Computed values

Within PBE, TiBi (P4/nmm) is found to have a magnetic moment per atom of 0.0 Bohr magnetons per atom.
Within r2SCAN, Na2LiFe2O5 (P1) is found to have a magnetic moment per atom of 0.1 Bohr magnetons per atom.
CsKTe (Pbca, orthorhombic) was studied in r2SCAN, where its calculated Eg^dir equals 2.60 eV.
β-Nb2N (P-31m) was studied in the RPA on formation and cohesion (on PBEsol's orbitals), where its E_f (RPA) equals -0.97 eV atom⁻¹. Experimentally, it has a formation enthalpy of -255.6 kJ/mol, or -0.8832 eV/atom (298.15 K, combustion bomb calorimetry).
LaZnSn2 (P4/nmm, tetragonal) was studied in r2SCAN, where its calculated band gap equals 0.0 eV.
Within HSE06, potassium tetrachlorochromate(II) (K2CrCl4) (I4/mmm, tetragonal) is found to have a calculated Eg^dir of 1.85 eV.
LiWN2 (P63/mmc) was studied in r2SCAN, where its ρ_calc equals 9.46 g/cm^3, its cohesive energy per atom equals 5.47 eV atom⁻¹ and its Fermi-level density of states equals 0.44 per eV per atom.
Within HSE06, Ba2PdO3 (Immm) is found to have a calculated Eg^dir of 2.16 eV.